DFT results

cubic WAl2 [#225] was studied in PBEsol, where its volume equals 18 Å³/atom.
monoclinic TaVH [#8] was studied in PBEsol, where its volume equals 11 Å³/atom.
In2ScAlN4 [I-42m] was studied in PET-MAD-S 1.6 (machine-learned potential), where its volume equals 14 Å³/atom.
HfTiO4 [P21/c] (+2% uniaxial strain along [100]) was studied in PET-MAD-S 1.6 (machine-learned potential), where its volume equals 12 Å³/atom.
Within PET-OMat-S (machine-learned potential), orthorhombic Fe2PtCo [#47] is found to have a volume of 13 Å³/atom.
monoclinic CrFeAlSb [#4] (uniaxial strain ε = +2% along [001]) was studied in PET-OMat-S (machine-learned potential), where its volume equals 15 Å³/atom.
Within MACE-MPA-0 (machine-learned potential), MnGe3S2Se2 [Imm2] (-3% biaxial strain in the (001) plane) is found to have a volume of 20 Å³/atom.
Measurements on unstrained Te (P3121) find a volume of 34.00 Å³/atom (diffraction). trigonal Te [P3221] (-1.5% uniaxial strain along [1-100]) was studied in PBE+D3(BJ), where its volume equals 32 Å³/atom.